{"compound": "rhombohedral CdZn4S5", "space_group": "#160", "method": "revPBE0+SOC", "computed smallest direct gap [eV]": 3.508, "experiment": "CdZn4S5 (alloy, F-43m): band gap 3.25 eV (film, 190 nm, optical absorption)"}
{"compound": "trigonal Ga4P3As", "space_group": "#156", "system": "+1% biaxial strain in the (11-20) plane", "method": "HISS", "computed band gap [eV]": 2.08, "experiment": "GaP0.75As0.25 (alloy, F-43m): band gap 2.12 eV (300 K, indirect, single-crystal epitaxial film, optical measurement)"}
{"compound": "orthorhombic BiCuHfS4", "space_group": "#74", "method": "AM05", "remark": "doubtful: it includes the strain energy of another functional's geometry", "energy of formation [eV/atom]": -0.78}
{"compound": "SrZnAs", "space_group": "C2/m", "method": "DFT (PBEsol)", "remark": "doubtful", "mean electronic relative permittivity": 12.99, "long-wavelength refractive index (mean over directions)": 3.604}
{"compound": "hafnon (hafnium(IV) silicate)", "system": "+0.5% uniaxial strain along [001]", "method": "DFT (PBEsol)", "energy relative to the unstrained cell [meV/atom]": 0.298, "uniaxial stress, positive in tension [GPa]": 1.965}
{"compound": "VMnAs", "space_group": "P4/nmm", "method": "optB88-vdW", "density of states within about 0.4 eV of the Fermi level [states/eV per atom]": 0.693, "largest spin moment on one atom [μB]": 3.309}
{"compound": "Cu2AuSn2", "space_group": "P3m1", "method": "r2SCAN meta-GGA", "volume [Å³/atom]": 18.6}
{"compound": "rhombohedral Ga4Al3NP6", "space_group": "#160", "method": "r2SCAN meta-GGA", "lowest optical phonon at the zone centre (negative if imaginary) [cm⁻¹]": 47.10}